In experiments on AlN (F-43m), the highest zone-centre phonon is 646 cm⁻¹ (film, infrared spectroscopic ellipsometry). r²SCAN gives w-AlN (+3.6% biaxial strain in the (0001) plane, other dimensions held) (remark: without LO-TO splitting) a highest phonon wavenumber at q = 0 (without LO–TO splitting) of 697 1/cm.
PBE predicts that Lu3ScS4 (space group Pm-3m) (remark: without LO-TO splitting) has a highest phonon wavenumber at q = 0 (without LO–TO splitting) of 297 1/cm.
PBEsol predicts that ScGaO3 (space group R3c) (remark: without LO-TO splitting) has a highest phonon wavenumber at q = 0 (without LO–TO splitting) of 644 1/cm.
SevenNet-l3i5 (machine-learned potential) predicts that PbSnSSe (space group R3m) (remark: without LO-TO splitting) has a highest phonon wavenumber at q = 0 (without LO–TO splitting) of 188 1/cm.
MACE-MPA-0 (machine-learned potential) predicts that V3Mn3Si2 (space group Pm) (remark: without LO-TO splitting) has a highest phonon wavenumber at q = 0 (without LO–TO splitting) of 340 1/cm.
MACE-MPA-0 (machine-learned potential) gives Y4Bi3Sb (space group Pm-3m) (+1.5% shear strain between [110] and [001]) (remark: without LO-TO splitting) a highest phonon wavenumber at q = 0 (without LO–TO splitting) of 149 1/cm.
LDA gives Cs2HgF4 (space group I4/mmm) (+3% biaxial strain in the (001) plane, other dimensions held) (remark: without LO-TO splitting) a highest phonon wavenumber at q = 0 (without LO–TO splitting) of 356 1/cm.
RPBE+U predicts that MgZnSe2 (space group R3m) (remark: without LO-TO splitting) has a highest phonon wavenumber at q = 0 (without LO–TO splitting) of 276 1/cm.
MACE-MPA-0 (machine-learned potential) gives HfNbTi2O8 (space group Pm) (remark: without LO-TO splitting) a highest phonon wavenumber at q = 0 (without LO–TO splitting) of 691 1/cm.
PBE predicts that LaCuOS (space group P4/nmm) (remark: without LO-TO splitting) has a highest phonon wavenumber at q = 0 (without LO–TO splitting) of 450 1/cm.
r²SCAN predicts that Dion–Jacobson layered perovskite CsCa2Nb3O10 (space group P4/mmm) (remark: without LO-TO splitting) has a highest phonon wavenumber at q = 0 (without LO–TO splitting) of 937 1/cm.
PBEsol predicts that Al2AsSb (space group P3m1) (on the lattice of Ga2AsSb) (remark: without LO-TO splitting) has a highest phonon wavenumber at q = 0 (without LO–TO splitting) of 361 1/cm.
SevenNet-l3i5 (machine-learned potential) gives AuCu3-type YSn3 (space group Pm-3m) (remark: without LO-TO splitting) a highest phonon wavenumber at q = 0 (without LO–TO splitting) of 104 1/cm.
PBEsol gives CdN2 (space group I4/mmm) (remark: without LO-TO splitting) a highest phonon wavenumber at q = 0 (without LO–TO splitting) of 2440 1/cm.
SevenNet-l3i5 (machine-learned potential) predicts that In2CO (space group P3m1) (remark: without LO-TO splitting) has a highest phonon wavenumber at q = 0 (without LO–TO splitting) of 594 1/cm.
PBE predicts that ScGaN2 (space group P3m1) (+2% biaxial strain in the (11-20) plane) (remark: without LO-TO splitting) has a highest phonon wavenumber at q = 0 (without LO–TO splitting) of 586 1/cm.